Compound & Symmetry & System & observed & Theory & Remark & Result \\
\hline
FeAsS & P21/c & +1% biaxial strain in the (100) plane & FeAsS (P21/c): a = 5.761, b = 5.684, c = 5.767 Å (single crystal, 298 K, single-crystal X-ray diffraction, on the paper's own axes); unstrained FeAsS (arsenopyrite, P21/c): density 6.1 g/cm³ & DFT-PBEsol & - & a-axis lattice constant 5.664 Å; length of lattice vector b 5.661 Å; unit-cell parameter c 5.753 Å; mass per unit volume 6.342 g cm⁻³; mean nearest-neighbor separation 2.239 Å; minimum first-shell distance around As 2.371 Å \\
rock salt YN & - & +0.8% (001) biaxial strain & unstrained YN (Fm-3m): band gap 1.5 eV & PBE0 & - & calculated Eg 1.80 eV \\
K2CuGaH6 & Fm-3m & at 3 GPa & - & DFT-PBEsol & - & V/N 10.0 Å^3/atom \\
ilmenite NaSbO3 & - & +2.4% (0001) biaxial strain & unstrained NaSbO3 (R-3): volume 12.92 Å³/atom (diffraction) & PET-OMAD-S (machine-learned potential) & - & V/N 13.7 Å^3/atom \\
anatase TiO2 & - & +1.5% (001) biaxial strain & - & GFN1-xTB (tight binding) & - & E(ε) − E(0) 2.998 meV/atom; mean in-plane stress σ∥ (positive = tensile) 3.119 GPa \\
sudburyite (PdSb) & P63/mmc & started as P63/mmc & - & DFT-PBEsol & - & Debye temperature derived from elastic moduli 236.3 K \\
Zn3CdS2Te2 & P4/mmm & - & - & DFT-PBE & - & formation energy -0.20 eV/atom \\
GeSi3O8 & C2/m & - & - & DFT-PBE & - & average electron effective mass 0.42 mₑ \\
ZnHgSTe & P4/mmm & - & - & DFT-r2SCAN & - & V/N 22.8 Å^3/atom \\
HgInGaTe4 & Ama2 & - & - & mBJ & - & hole effective mass mh* harmonically averaged over directions 0.253 mₑ \\
InGaSb2 & P3m1 & -2% (0001) biaxial strain & - & DFT (LDA) & - & E(ε) − E(0) 8.517 meV/atom; mean in-plane stress σ∥ (positive = tensile) -2.312 GPa \\
Li2HgPb & P63/mmc & - & - & DFT-PBEsol & - & V/N 22.9 Å^3/atom \\
TiMo3N2 & Imm2 & - & - & DFT-r2SCAN & - & formation energy -0.69 eV/atom \\
WReS4 & P-6m2 & under an applied pressure of 1 GPa & - & rVV10 & - & V/N 18.2 Å^3/atom \\
AuMnS2 & R-3m & - & - & DFT-PBEsol & - & net magnetic moment μ 0.00 Bohr magnetons per atom \\
W3MoSe8 & Imm2 & +0.5% (001) biaxial strain & - & r2SCAN+rVV10 & doubtful & average electron effective mass 0.49 mₑ \\
GeHfO4 & Cmmm & - & - & DFT-PBEsol & - & formation energy -2.65 eV/atom \\
Nb2MoReS8 & Pmm2 & under uniaxial strain of +1.6% in the [100] direction, other dimensions fixed & - & PBE+D3(BJ) & - & average DOS within approximately ±0.4 eV of the Fermi level 0.244 states/eV per atom; E(ε) − E(0) 2.664 meV/atom; uniaxial tensile stress (negative in compression) 3.238 GPa \\
BaCaGa2Bi2 & P2/m & -1.2% uniaxial strain along [100] & - & DFT-PBEsol & - & distance from barium to the furthest atom in its first coordination sphere 3.715 Å; ⟨ε⊥⟩ 0.219 % \\
CsBaI3 & Pm-3m & - & - & DFT-PBE & - & average electron effective mass 0.39 mₑ \\
NaLaHf2O6 & P4/mmm & under an applied pressure of 12 GPa & - & DFT-PBE & - & polycrystalline shear modulus in the Voigt-Reuss-Hill approximation 87.40 GPa; Young's modulus (Voigt–Reuss–Hill average) 231.3 GPa; C12 95.62 GPa; C13 135.9 GPa; C44 55.35 GPa \\
AuSn3 & P4/mmm & - & - & DFT-PBE & - & lowest zone-center optical phonon frequency (negative if imaginary) -30.21 cm-1 \\
NbC & P63/mmc & in the unit cell of NbN & - & DFT-PBEsol & - & average DOS within approximately ±0.2 eV of the Fermi level 0.549 states/eV per atom; mean Fermi velocity ⟨vF⟩ 4.302 10⁵ m/s \\
CuO & P42/mmc & +3% (100) biaxial strain & - & PBE+D2 & - & average DOS within approximately ±0.2 eV of the Fermi level 0.564 states/eV per atom; mean Fermi velocity ⟨vF⟩ 2.943 10⁵ m/s \\